Calculated properties

| Compound | Symmetry | Functional | Mean atomic volume [Å3/atom] | measured |
|---|---|---|---|---|
| Pd6Sn2P | P-62m | DFT-r2SCAN | 16.1 | - |
| Pd7P3 | R-3 | DFT-r2SCAN | 14.8 | Pd7P3 (R3): volume 14.60 Å³/atom (diffraction) |
| HfZrPd4Zn2 | P4/mmm, #123 | DFT-r2SCAN | 16.1 | - |
| Na3GeTe3 | P21/c, #14 | r2SCAN+rVV10 | 31.1 | - |